Simulation summary

formula, space group, system, functional, remark, result, measured
Ni₃Ge₂, P6̄m2, -, PET-OMat-S (machine-learned potential), -, average volume per atom 13.2 Å3/atom, -
Hf₃WO₈, P4̄m2, -, PET-OMAD-S (machine-learned potential), without LO-TO splitting, top zone-centre optical mode 658 1/cm, -
diamond-cubic Ge, Fd3̄m, -, DFT-LDA, -, Voigt–Reuss–Hill shear modulus 50.03 GPa; modulus of elasticity (Hill average) 121.6 GPa; C11 120.7 GPa; C12 46.52 GPa; C44 61.13 GPa; Hill-averaged Poisson ratio 0.215, "shear modulus = 54.6 GPa, Young's modulus = 133 GPa (single crystal, 298 K, whisker, along its axis), C11 = 129.2 GPa (single crystal, 293 K, ultrasonic), C12 = 48.3 GPa (single crystal, 298 K, adiabatic), C44 = 67.1 GPa (single crystal, 298 K), Poisson's ratio = 0.278 (cubic)"
Y₂PbSnO₆, R3̄, -, DFT-LDA, -, harmonic mean of the directional hole effective masses 4.338 m0, -
MoSn₃Se₈, P3̄m1, -, r2SCAN+rVV10+SOC, doubtful: it includes the strain energy of another functional's geometry, ΔEf -0.36 eV per atom, -
LaTaN₂F₂, Cmc2₁, -, GGA-PBE, -, longest La bond length in the first coordination shell 2.693 angstrom, -
Na4PNF2, P3m1, at 9 GPa, DFT-LDA, -, N(E) within ~0.2 eV of EF 0.144 states/eV per atom, -
TiO₂, Pca2₁, at 8 gigapascals, GGA-PBE, -, average volume per atom 9.3 Å3/atom, TiO2 (P42/mnm) at ambient pressure: volume = 10.41 Å³/atom (diffraction)
Ge₅C₃, Amm2, at 5 gigapascals, GGA-PBE, -, lattice parameter a 3.288 angstrom; lattice parameter b 6.936 angstrom; c 10.22 angstrom; crystallographic density Dx 5.688 g/cm3; average nearest-neighbor distance 1.959 angstrom, -
RuIr, P6̄m2, in the unit cell of LiIr, GGA-PBE, doubtful, N(E) within ~0.2 eV of EF 0.945 states/eV per atom, -
GaAs, P6₃/mmc, -, GFN1-xTB (tight binding), doubtful: it relaxed to a cell whose proportions differ from the given one's by over 8%; without LO-TO splitting, top zone-centre optical mode 284 1/cm, GaAs (F-43m): highest zone-centre phonon = 269 cm⁻¹ (far-infrared ellipsometry)
Ti₆NbN₇, R3̄m, at 3 gigapascals, GGA-PBE, -, ΔV/V0 -1.041 %, -
KNa₂CuO₂, I4mm, -, MACE-MPA-0 (machine-learned potential), -, compression modulus 38 GPa, -
rock-salt VO, Fm-3m, -, GGA-PBE, not the ground state, average volume per atom 9.6 Å3/atom, volume = 8.57 Å³/atom (diffraction)
θ-CuGa₂, P4/mmm, -, PBE+D3(BJ), without LO-TO splitting, top zone-centre optical mode 248 1/cm, -
ordered HgSe₀.₅Te₀.₅, P3m1, in the unit cell of Cd₂SeTe, GGA-PBEsol, -, theoretical bandgap energy 0.00 eV, -
Co2Pt3Ni, C2/m, -1.5% biaxial strain in the (001) plane, PET-OMat-S (machine-learned potential), -, average volume per atom 13.3 Å3/atom, -
NbMoS4, -, sheet, GGA-PBEsol, -, work function 6.05 eV, -
NiClI, R3m, at 4 GPa, PBE+D3(BJ), -, theoretical bandgap energy 0.00 eV, -
Pb₂TiSnO₆, Fm3̄m, -, GGA-PBEsol, -, average volume per atom 12.8 Å3/atom, -
InB5P6, Amm2, -, r2SCAN+rVV10, -, average volume per atom 17.7 Å3/atom, -
Ti₃Pt₃Ge₂Si, I4̄m2, -, PET-MAD-S 1.6+D3(BJ) (machine-learned potential), -, average volume per atom 17.0 Å3/atom, -
NbW3S4Se4, Pm, +1.5% uniaxial strain along [010], PBE+D3(BJ), -, average volume per atom 19.1 Å3/atom, -
RbSnBr₃, Pm3̄m, "biaxial ε∥ = -1%, (111) plane", GGA-PBE, -, harmonic mean of the directional hole effective masses 0.059 m0; strain energy 0.495 meV atom⁻¹; average of the two in-plane principal stresses (tension taken as positive) -0.194 GPa, -
TiPS₄, -, 2D slab, DFT-LDA, -, magnetization M 0.06 μB per atom, -
ordered Mg₀.₂₅Cd₀.₅Zn₀.₂₅Te, Cm, "+4.5% shear, axes [100] and [010]", DFT-LDA, -, electron effective mass m* 0.09 m0, -
HfSnO4, R-3m, at 8 GPa, GGA-PBEsol, -, enthalpy relative to the I41/a phase 61.63 meV atom⁻¹, -
ordered Si₀.₅Ge₀.₅, Pmma, -, GFN1-xTB (tight binding), -, softest optical mode frequency at q = 0 (negative if unstable) 83.60 1/cm, -
Pb2ZrTiO6, P4/mmm, at 10 GPa, MACE-MPA-0 (machine-learned potential), -, average volume per atom 13.0 Å3/atom, -
LiSbS₂, P3̄m1, -, GGA-PBE, -, elastic Debye temperature θD 288.8 K, -
beta-Co, -, alternating spin-up and spin-down (111) planes, MS2, doubtful: it includes the strain energy of another functional's geometry, ΔE vs. the FM-initialized calculation 265.7 meV per Co atom, -
wurtzite InSb, -, -, GGA-PBE, -, crystallographic density Dx 5.378 g/cm3; average nearest-neighbor distance 2.871 angstrom; lattice parameter a 4.681 angstrom; c 7.699 angstrom; average distance from the In site to its 4 nearest neighbors 2.873 angstrom, "InSb (P63mc): a = 4.571, c = 7.522 Å (nanostructure, X-ray diffraction); InSb (cubic, F-43m): density = 5.775 g/cm³ (300 K)"